* MgO2Sn (space group No. 11): DFT (PBEsol) unit-cell parameter a 4.979 Å, unit-cell edge length b 3.516 Å, c 7.459 Å, mass per unit volume 4.571 g/cm3, nearest-neighbor distance averaged over all atoms 2.035 Å, β (conventional cell) 103.1 °
* NbO4Ti (space group No. 119): DFT (PBEsol) unit-cell parameter a 3.902 Å, c 9.568 Å, mass per unit volume 4.668 g/cm3, nearest-neighbor distance averaged over all atoms 1.988 Å, minimum nearest-neighbour distance 1.987 Å
* MoSi2-type CuHf2 (space group No. 139), -1% biaxial strain in the (001) plane: DFT (PBEsol) unit-cell parameter a 3.103 Å, c 11.20 Å; vs expt.: unstrained CuHf2 (MoSi2 type, I4/mmm): a = 3.17, c = 11.133 Å
* Sb2Se25 (space group No. 5), dopants far apart: DFT (PBEsol) unit-cell parameter a 12.76 Å, unit-cell edge length b 12.43 Å, c 8.545 Å, minimum distance between the two antimony atoms 4.115 Å
* HINaRb (space group No. 99): DFT (PBE) unit-cell parameter a 4.335 Å, c 7.442 Å, mass per unit volume 2.806 g/cm3, nearest-neighbor distance averaged over all atoms 2.681 Å, minimum nearest-neighbour distance 2.194 Å
* CuTh2 (space group No. 140): DFT (r2SCAN) unit-cell parameter a 7.316 Å, c 5.710 Å; vs expt.: a = 7.28, c = 5.75 Å (C16)
* ordered HfSe1.5S1.5 (space group No. 6): PBE+D3(BJ) unit-cell parameter a 5.200 Å, unit-cell edge length b 3.644 Å, c 9.106 Å, mass per unit volume 6.694 g/cm3, nearest-neighbor distance averaged over all atoms 2.449 Å, β (conventional cell) 97.25 °
* A15 Nb3Pt: DFT (r2SCAN) unit-cell parameter a 5.169 Å; vs expt.: a = 5.153 Å
* CrMnNb2P2 (space group No. 31): DFT (PBEsol) unit-cell parameter a 3.501 Å, unit-cell edge length b 6.183 Å, c 7.221 Å, mass per unit volume 7.535 g/cm3, nearest-neighbor distance averaged over all atoms 2.383 Å, minimum nearest-neighbour distance 2.290 Å
* monoclinic Ga2Se3: DFT (PBE) unit-cell parameter a 6.817 Å, unit-cell edge length b 12.00 Å, c 6.778 Å; vs expt.: a = 6.66 Å (diffraction structure determination, on the paper's own axes)
* cubic AlSb, Ge_{Sb}, 1 out of 16: DFT (r2SCAN) unit-cell parameter a 6.154 Å, average distance from the impurity site to the 4 nearest atoms 2.479 Å, relative change in volume per atom -1.391 %
* ordered Zr0.5Ti0.5O2 (space group No. 31), Nb_{Ti}, 1 out of 4: DFT (PBE) unit-cell parameter a 3.963 Å, unit-cell edge length b 6.307 Å, c 9.405 Å, average distance from the impurity site to the 5 nearest atoms 1.959 Å, relative change in volume per atom 1.724 %